Simulation summary

Calculations on SrLa2SnO6 (space group R3) with r2SCAN meta-GGA yield a static εr of 18.0.
Calculations on CaPtN (space group P42/mmc) ((110) plane strained biaxially by +3%) with DFT (PBEsol) yield a cell volume per atom of 16.9 A^3/atom.
With DFT (PBEsol), we obtain for W2Ge3 (space group I4/mmm) a ΔHf of 0.14 eV/atom.
With vdW-DF, we obtain for rhombohedral KNbO3 (space group R3m) (+1% biaxial strain in the (10-10) plane) a cell volume per atom of 14.0 A^3/atom. Experimentally, unstrained KNbO3 (P4mm) has a volume of 12.98 Å³/atom (diffraction).
With HSE06 hybrid DFT, we obtain for rutile SnO2 (+3% shear deformation between [100] and [001]) a calculated Eg (direct) of 2.787 eV. In the lab, unstrained SnO2 (rutile, P42/mnm) shows a band gap of 3.7 eV (0 K).
With mTASK, we obtain for Sr2AuAs (space group R3m) a calculated Eg (direct) of 1.463 eV.
Calculations on MoPd2 (space group Immm) with LAK (remark: doubtful: it includes the strain energy of another functional's geometry) yield a ΔHf of 0.07 eV/atom.
Calculations on Na3BrF2 (space group P-3m1) with PET-MAD-S 1.6 (machine-learned potential) yield a ΔHf of -2.50 eV/atom.
Calculations on Li2YBiTe4 (space group P2/m) with HSE06 hybrid DFT yield a calculated Eg (direct) of 2.054 eV.
Calculations on Mo2N (space group Pmmn) with HSEsol yield a mean density of states in a window of roughly ±0.2 eV centred on EF of 0.267 states/eV per atom.
With DFT (PBEsol), we obtain for InAl2NP2 (space group Cm) a B0 of 99 GPa.
With DFT (PBEsol), we obtain for Cs3RbH4Se4 (space group P1) an effective mass of electrons of 0.34 m₀.
With HSE12s, we obtain for Mg2HfS3O (space group Cm) a shear sound speed (polycrystalline) of 2.587 km s⁻¹ and a θD from the mean sound velocity of 309.3 K.
With r2SCAN meta-GGA, we obtain for TiCu4Al (space group Cmmm) (remark: without LO-TO splitting) an ω_max(Γ) of 318 1/cm.
With DFT (PBEsol), we obtain for Cu2InGaTe4 (space group I-42m) (remark: without LO-TO splitting) an ω_max(Γ) of 213 1/cm.
Calculations on Cd2HgSe3 (space group P-4m2) with DD-RSH-CAM yield a calculated VBM–CBM gap of 1.10 eV.
Calculations on Ag2CdGeTe3Se (space group Cm) with MS0 yield a ΔHf of -0.20 eV/atom.
Calculations on AgBi3S6 (space group P-1) (ε_[010] = -1.6%, uniaxial) with DFT (PBEsol) yield an energy relative to the unstrained structure of 1.233 meV/atom and an axial stress under uniaxial loading (tensile positive) of -1.054 GPa.
With DFT (PBEsol), we obtain for tetragonal GeO2 (ε_[110] = +1%, uniaxial) a static εr of 14.4. As measured, unstrained GeO2 (P42/mnm) has a static permittivity of 14.5 (single crystal, in the basal plane, infrared reflectance).
Calculations on GaF (space group Imma) with HSE06+D3(BJ) yield a cell volume per atom of 17.0 A^3/atom.
Calculations on K3AgBr2 (space group I4/mmm) with MACE-MPA-0 (machine-learned potential) (remark: without LO-TO splitting) yield an ω_max(Γ) of 109 1/cm.
Calculations on Y2Si (space group I4/mcm) with DFT (PBEsol) yield a mean density of states in a window of roughly ±0.2 eV centred on EF of 1.545 states/eV per atom, a G_Hill of 31.92 GPa, a modulus of elasticity (Hill average) of 82.60 GPa, an elastic stiffness coefficient c11 of 104.4 GPa, an elastic stiffness coefficient c12 of 56.38 GPa and an elastic stiffness coefficient c13 of 47.81 GPa.
Calculations on La2MnO4 (space group I4/mmm) with EV93 yield a max. atomic spin moment ms of 2.798 μB.
Calculations on MoCo (space group Pmma) with MS1 yield a cell volume per atom of 12.6 A^3/atom.
With r2SCAN meta-GGA, we obtain for AgAlSiSe4 (space group I-4) (+2% [001] uniaxial strain, lateral dimensions fixed) a mean NN distance of 2.368 angstrom, a minimum first-shell distance around Si of 2.297 angstrom and a largest Si–ligand distance in the first coordination shell of 2.297 angstrom.
Calculations on Sr2AuO2F (space group R-3m) with PET-OMAD-S (machine-learned potential) yield a B0 of 56 GPa.
Calculations on YAlF6 (space group Fm-3m) with DFT (PBEsol) yield a ΔHf of -3.85 eV/atom.
Calculations on V5Cu (space group Cmmm) with PET-MAD-S 1.6 (machine-learned potential) yield a ΔHf of 0.07 eV/atom.
With r2SCAN meta-GGA, we obtain for W3MoS4O4 (space group Pm) a calculated VBM–CBM gap of 0.81 eV.
Calculations on MnNiPtAl (space group F-43m) with DFT-LDA yield a mean density of states in a window of roughly ±0.2 eV centred on EF of 0.611 states/eV per atom, a mean carrier speed at the Fermi energy of 4.694 10⁵ m/s, a spin polarization P close to the Fermi level of -30.98 % and a max. atomic spin moment ms of 3.458 μB.
Calculations on Sc2SeTe (space group R-3m) with DFT-LDA yield a θD from the mean sound velocity of 329.4 K.
With HSE06 hybrid DFT, we obtain for Mg4CuAg (space group P4/mmm) a mean density of states in a window of roughly ±0.2 eV centred on EF of 0.232 states/eV per atom.